DFT results

According to MACE-MPA-0+D3(BJ) (machine-learned potential), Cu$_{2}$CdO$_{4}$ [I4$_{1}$/a] has a Hill-averaged shear modulus G$_{H}$ of 44.57 GPa, an isotropic Young's modulus in the Voigt–Reuss–Hill (VRH) scheme of 119.8 GPa, an elastic constant C$_{11}$ of 180.7 GPa, an elastic constant C$_{12}$ of 87.68 GPa, an elastic constant C$_{13}$ of 93.72 GPa and an elastic constant C$_{33}$ of 260.3 GPa. At the r²SCAN level, ilmenite magnesium metastannate shows a Hill-averaged shear modulus G$_{H}$ of 85.89 GPa, an isotropic Young's modulus in the Voigt–Reuss–Hill (VRH) scheme of 219.0 GPa, an elastic constant C$_{11}$ of 310.4 GPa, an elastic constant C$_{12}$ of 130.0 GPa, an elastic constant C$_{13}$ of 86.97 GPa and an elastic constant C$_{33}$ of 249.7 GPa. At the SevenNet-0+D3(BJ) (machine-learned potential) level, Ca$_{2}$PbSnO$_{6}$ [P2$_{1}$/c] shows a Hill-averaged shear modulus G$_{H}$ of 60.13 GPa, an isotropic Young's modulus in the Voigt–Reuss–Hill (VRH) scheme of 156.4 GPa, a Poisson's ratio (Voigt–Reuss–Hill average) of 0.301, a polycrystalline longitudinal sound velocity of 5.790 km s⁻¹, a transverse sound velocity v$_{t}$ of the polycrystalline aggregate of 3.091 km s⁻¹ and a Debye characteristic temperature from elastic data of 434.5 K. According to PET-OMat-S (machine-learned potential), Mg$_{3}$PtGa$_{3}$Ge$_{2}$ [P$\bar{6}$2m] has a Hill-averaged shear modulus G$_{H}$ of 21.92 GPa, an isotropic Young's modulus in the Voigt–Reuss–Hill (VRH) scheme of 59.14 GPa, an elastic constant C$_{11}$ of 91.94 GPa, an elastic constant C$_{12}$ of 51.82 GPa, an elastic constant C$_{13}$ of 47.42 GPa and an elastic constant C$_{33}$ of 112.1 GPa. At the SevenNet-l3i5 (machine-learned potential) level, V$_{6}$Mo$_{5}$In [Immm] shows a Hill-averaged shear modulus G$_{H}$ of 42.49 GPa, an isotropic Young's modulus in the Voigt–Reuss–Hill (VRH) scheme of 120.4 GPa, a highest Gamma-point phonon wavenumber of the calculated cell of 266.7 cm^-1, a Poisson's ratio (Voigt–Reuss–Hill average) of 0.417, a polycrystalline longitudinal sound velocity of 5.995 km s⁻¹ and a transverse sound velocity v$_{t}$ of the polycrystalline aggregate of 2.260 km s⁻¹. According to PET-OMat-S (machine-learned potential), ScCu$_{5}$ [F$\bar{4}$3m] has a Hill-averaged shear modulus G$_{H}$ of 39.39 GPa, an isotropic Young's modulus in the Voigt–Reuss–Hill (VRH) scheme of 106.3 GPa, an elastic constant C$_{11}$ of 161.8 GPa, an elastic constant C$_{12}$ of 96.09 GPa, an elastic constant C$_{44}$ of 44.46 GPa and a Poisson's ratio (Voigt–Reuss–Hill average) of 0.350. At the Stillinger-Weber (force field) level, HgZn$_{2}$SSe$_{2}$ [Imm2] shows a Hill-averaged shear modulus G$_{H}$ of 26.45 GPa, an isotropic Young's modulus in the Voigt–Reuss–Hill (VRH) scheme of 70.09 GPa, a Poisson's ratio (Voigt–Reuss–Hill average) of 0.325, a polycrystalline longitudinal sound velocity of 4.081 km s⁻¹, a transverse sound velocity v$_{t}$ of the polycrystalline aggregate of 2.077 km s⁻¹ and a Debye characteristic temperature from elastic data of 241.8 K. According to MACE-MPA-0 (machine-learned potential), Sc$_{6}$ZnAl$_{5}$ [Cmmm] has a Hill-averaged shear modulus G$_{H}$ of 50.99 GPa, an isotropic Young's modulus in the Voigt–Reuss–Hill (VRH) scheme of 126.1 GPa, a Poisson's ratio (Voigt–Reuss–Hill average) of 0.237, a polycrystalline longitudinal sound velocity of 6.637 km s⁻¹, a transverse sound velocity v$_{t}$ of the polycrystalline aggregate of 3.899 km s⁻¹ and a Debye characteristic temperature from elastic data of 478.9 K. At the PBEsol level, HfTiZrNi$_{4}$Si$_{4}$ [Imm2] shows a Hill-averaged shear modulus G$_{H}$ of 116.4 GPa, an isotropic Young's modulus in the Voigt–Reuss–Hill (VRH) scheme of 289.3 GPa, a highest Gamma-point phonon wavenumber of the calculated cell of 432.6 cm^-1, a ΔE$_{mix}$ vs. Immm Hf$_{2}$ZrNi$_{4}$Si$_{4}$ and Immm Ti$_{2}$ZrNi$_{4}$Si$_{4}$ of 4.906 meV/atom, a Poisson's ratio (Voigt–Reuss–Hill average) of 0.243 and a polycrystalline longitudinal sound velocity of 6.769 km s⁻¹. At the PBEsol level, MnHfF6 [R-3] shows a Hill-averaged shear modulus G$_{H}$ of 18.67 GPa, an isotropic Young's modulus in the Voigt–Reuss–Hill (VRH) scheme of 38.50 GPa, an elastic constant C$_{11}$ of 36.51 GPa, an elastic constant C$_{12}$ of -12.03 GPa, an elastic constant C$_{13}$ of 10.79 GPa and an elastic constant C$_{33}$ of 44.62 GPa. At the PET-OMAD-S (machine-learned potential) level, ordered In$_{0.4}$Al$_{0.6}$P$_{0.4}$As$_{0.6}$ [C2] shows a Hill-averaged shear modulus G$_{H}$ of 33.15 GPa, an isotropic Young's modulus in the Voigt–Reuss–Hill (VRH) scheme of 85.38 GPa, a Poisson's ratio (Voigt–Reuss–Hill average) of 0.288, a Vickers hardness (empirical model) of 5.006 GPa, a polycrystalline longitudinal sound velocity of 5.156 km s⁻¹ and a transverse sound velocity v$_{t}$ of the polycrystalline aggregate of 2.814 km s⁻¹. According to PBEsol, ordered Mg$_{0.75}$Zn$_{0.25}$S$_{0.75}$Te$_{0.25}$ [Pm] has a Hill-averaged shear modulus G$_{H}$ of 17.58 GPa, an isotropic Young's modulus in the Voigt–Reuss–Hill (VRH) scheme of 47.62 GPa, a highest Gamma-point phonon wavenumber of the calculated cell of 344.4 cm^-1, a Poisson's ratio (Voigt–Reuss–Hill average) of 0.355, a polycrystalline longitudinal sound velocity of 4.982 km s⁻¹ and a transverse sound velocity v$_{t}$ of the polycrystalline aggregate of 2.365 km s⁻¹. According to r²SCAN, SiO$_{2}$ (silicon(IV) oxide) [C2/m] has a Hill-averaged shear modulus G$_{H}$ of 164.6 GPa, an isotropic Young's modulus in the Voigt–Reuss–Hill (VRH) scheme of 406.8 GPa, a Poisson's ratio (Voigt–Reuss–Hill average) of 0.236, a polycrystalline longitudinal sound velocity of 10.81 km s⁻¹, a transverse sound velocity v$_{t}$ of the polycrystalline aggregate of 6.356 km s⁻¹ and a Debye characteristic temperature from elastic data of 1042 K. As measured, SiO2 (P3221) has a Debye temperature of 563 K (from elastic constants, acoustic-resonance spectroscopy). As measured, SiO2 (amorphous) has a longitudinal speed of sound of 5.97 km/s (fused silica). As measured, SiO2 (amorphous, fused quartz) has a Young's modulus of 73 GPa and a transverse speed of sound of 3764 m/s. As measured, SiO2 (amorphous, fused silica) has a shear modulus of 31.2 GPa (listed as c44 of the isotropic solid). As measured, SiO2 (amorphous, vitreous) has a Poisson's ratio of 0.17 (298 K). At the PET-OMat-S (machine-learned potential) level, ordered Co$_{3}$Ga$_{2}$Sn$_{1.5}$Ge$_{0.5}$ [C2] shows a Hill-averaged shear modulus G$_{H}$ of 47.19 GPa, an isotropic Young's modulus in the Voigt–Reuss–Hill (VRH) scheme of 125.2 GPa, a highest Gamma-point phonon wavenumber of the calculated cell of 272.2 cm^-1, a ΔE$_{mix}$ vs. Immm Co$_{3}$Ga$_{2}$Ge$_{2}$ and Immm Co$_{3}$Ga$_{2}$Sn$_{2}$ of 8.080 meV/atom, a Poisson's ratio (Voigt–Reuss–Hill average) of 0.327 and a polycrystalline longitudinal sound velocity of 4.665 km s⁻¹. At the PET-MAD-S 1.6+D3(BJ) (machine-learned potential) level, ordered Al$_{0.5}$In$_{1.5}$Se$_{5}$ [P1] shows a Hill-averaged shear modulus G$_{H}$ of 9.34 GPa, an isotropic Young's modulus in the Voigt–Reuss–Hill (VRH) scheme of 24.08 GPa, a highest Gamma-point phonon wavenumber of the calculated cell of 403.3 cm^-1, a ΔE$_{mix}$ vs. Cc In$_{2}$Se$_{5}$ and Cc Al$_{2}$Se$_{5}$ of 7.275 meV/atom and a Poisson's ratio (Voigt–Reuss–Hill average) of 0.289. At the PET-OMAD-S (machine-learned potential) level, Sr$_{2}$Ir$_{2}$Sn [C2/c] shows a Hill-averaged shear modulus G$_{H}$ of 34.94 GPa, an isotropic Young's modulus in the Voigt–Reuss–Hill (VRH) scheme of 90.43 GPa, a Poisson's ratio (Voigt–Reuss–Hill average) of 0.294, a polycrystalline longitudinal sound velocity of 3.582 km s⁻¹, a transverse sound velocity v$_{t}$ of the polycrystalline aggregate of 1.935 km s⁻¹ and a Debye characteristic temperature from elastic data of 222.5 K. According to r²SCAN, Rb$_{3}$K$_{2}$CuAs$_{2}$ [R$\bar{3}$m] has a Hill-averaged shear modulus G$_{H}$ of 9.03 GPa, an isotropic Young's modulus in the Voigt–Reuss–Hill (VRH) scheme of 23.40 GPa, an elastic constant C$_{11}$ of 36.62 GPa, an elastic constant C$_{12}$ of 13.56 GPa, an elastic constant C$_{13}$ of 5.06 GPa and an elastic constant C$_{33}$ of 51.38 GPa. At the PET-OMat-S (machine-learned potential) level, NbSiC$_{2}$ [Pmn2$_{1}$] shows a Hill-averaged shear modulus G$_{H}$ of 68.50 GPa, an isotropic Young's modulus in the Voigt–Reuss–Hill (VRH) scheme of 183.5 GPa, a Poisson's ratio (Voigt–Reuss–Hill average) of 0.340, a polycrystalline longitudinal sound velocity of 7.597 km s⁻¹, a transverse sound velocity v$_{t}$ of the polycrystalline aggregate of 3.745 km s⁻¹ and a Debye characteristic temperature from elastic data of 541.9 K. At the SevenNet-0 (machine-learned potential) level, YSnSbO6 [P-31m] shows a Hill-averaged shear modulus G$_{H}$ of 51.28 GPa, an isotropic Young's modulus in the Voigt–Reuss–Hill (VRH) scheme of 133.8 GPa, an elastic constant C$_{11}$ of 232.3 GPa, an elastic constant C$_{12}$ of 113.8 GPa, an elastic constant C$_{13}$ of 74.23 GPa and an elastic constant C$_{33}$ of 119.0 GPa. According to PBEsol, KIn$_{2}$F$_{7}$ [Cmmm] has a Hill-averaged shear modulus G$_{H}$ of 24.11 GPa, an isotropic Young's modulus in the Voigt–Reuss–Hill (VRH) scheme of 65.54 GPa, a highest Gamma-point phonon wavenumber of the calculated cell of 561.6 cm^-1, a Poisson's ratio (Voigt–Reuss–Hill average) of 0.359, a polycrystalline longitudinal sound velocity of 4.973 km s⁻¹ and a transverse sound velocity v$_{t}$ of the polycrystalline aggregate of 2.332 km s⁻¹. According to PET-OMat-S (machine-learned potential), ordered Mg$_{0.4}$Cd$_{0.6}$S$_{0.8}$Se$_{0.2}$ [Imm2] has a Hill-averaged shear modulus G$_{H}$ of 17.73 GPa, an isotropic Young's modulus in the Voigt–Reuss–Hill (VRH) scheme of 47.76 GPa, a Poisson's ratio (Voigt–Reuss–Hill average) of 0.347, a polycrystalline longitudinal sound velocity of 4.433 km s⁻¹, a transverse sound velocity v$_{t}$ of the polycrystalline aggregate of 2.147 km s⁻¹ and a Debye characteristic temperature from elastic data of 243.8 K. At the PBEsol level, GaAl$_{5}$As$_{4}$Sb$_{2}$ [P2] shows a Hill-averaged shear modulus G$_{H}$ of 35.66 GPa, an isotropic Young's modulus in the Voigt–Reuss–Hill (VRH) scheme of 90.32 GPa, a Poisson's ratio (Voigt–Reuss–Hill average) of 0.267 and a Vickers hardness (empirical model) of 5.384 GPa. According to PBEsol, K2HgSnTe4 [I-42m] has a Hill-averaged shear modulus G$_{H}$ of 9.60 GPa, an isotropic Young's modulus in the Voigt–Reuss–Hill (VRH) scheme of 24.61 GPa, an elastic constant C$_{11}$ of 31.35 GPa, an elastic constant C$_{12}$ of 13.42 GPa, an elastic constant C$_{13}$ of 9.16 GPa and an elastic constant C$_{33}$ of 43.88 GPa. According to PET-OMat-S (machine-learned potential), Ag3AsSe4 [Pmn21] has a Hill-averaged shear modulus G$_{H}$ of 11.21 GPa, an isotropic Young's modulus in the Voigt–Reuss–Hill (VRH) scheme of 30.62 GPa, a Poisson's ratio (Voigt–Reuss–Hill average) of 0.366, a polycrystalline longitudinal sound velocity of 3.094 km s⁻¹, a transverse sound velocity v$_{t}$ of the polycrystalline aggregate of 1.421 km s⁻¹ and a Debye characteristic temperature from elastic data of 159.5 K.